Simulation summary

tetragonal Mn5CuGa4 (space group P4/mmm) by PET-OMat-S (machine-learned potential) => atomic volume 13 Å^3/atom
tetragonal Pb2NbO4 (space group I4/mmm) by HSE06 => atomic volume 15 Å^3/atom
hexagonal Zn3S2Te (space group P63mc) by PBEsol => formation energy per atom -0.6 eV atom⁻¹
monoclinic Ni4CuAgIn6 (space group P2/m), uniaxial strain ∥ [100]: +0.8% by PBEsol => atomic volume 18 Å^3/atom
fcc Rn by LDA => electron effective mass m* 0.36 m₀
tetragonal Ca2FeO3Cl (space group P4/nmm), (001)-plane biaxial strain: +1% by r2SCAN => net magnetic moment μ 0.7 μ_B/atom
monoclinic YNaGe2S4 (space group P2/m) by r2SCAN => mh* (harmonic average over directions) 0.530 m₀
Lu6CN2 (space group C2/m) by PBEsol => electronic density of states near the Fermi level (within about 0.2 eV) 0.563 states/eV per atom, shear modulus (VRH average) 54.62 GPa, isotropic Young's modulus in the Voigt–Reuss–Hill (VRH) scheme 136.9 GPa, Hill-averaged Poisson ratio 0.253, longitudinal sound velocity vl (polycrystalline) 3.908 km s⁻¹, transverse elastic wave velocity in the polycrystal 2.247 km s⁻¹
orthorhombic Sc2TaCo (space group Imm2), ε_biax = +2% in the (010) plane, all other strains zero by AM05 => calculated band gap 0.0 eV
tetragonal FePt6Ni (space group P4/mmm), (001)-plane biaxial strain: -2% by WC => net magnetic moment μ 0.6 μ_B/atom
hexagonal tungsten monocarbide (space group P-6m2), uniaxial strain ∥ [11-20]: -1.5% by r2SCAN => electronic density of states near the Fermi level (within about 0.2 eV) 0.126 states/eV per atom, strain-induced change in total energy 4.854 meV per atom, uniaxial stress (tension positive) -10.18 GPa
triclinic C5H6N2O5 (space group P-1), (001)-plane biaxial strain: -1.2% by rVV10 => atomic volume 9 Å^3/atom [lab value: unstrained C5H6N2O5 (P-1): volume = 9.51 Å³/atom (298 K, diffraction)]
hexagonal YLiO2 (space group P63/mmc) by MACE-MPA-0 (machine-learned potential) => shear modulus (VRH average) 23.02 GPa, isotropic Young's modulus in the Voigt–Reuss–Hill (VRH) scheme 63.75 GPa, elastic stiffness coefficient c11 168.0 GPa, elastic stiffness coefficient c12 50.94 GPa, elastic stiffness coefficient c13 44.82 GPa, elastic stiffness coefficient c33 218.2 GPa
hexagonal RbScTe2 (space group P63/mmc) by r2SCAN => elastic Debye temperature θD 207.2 K
orthorhombic Ru3Ir (space group Pmm2) by LDA => electronic density of states near the Fermi level (within about 0.2 eV) 0.816 states/eV per atom, ⟨vF⟩ 5.789 10⁵ m/s
monoclinic C5H8Te3 (space group C2/c) by r²SCAN+D4 => mh* (harmonic average over directions) 1.462 m₀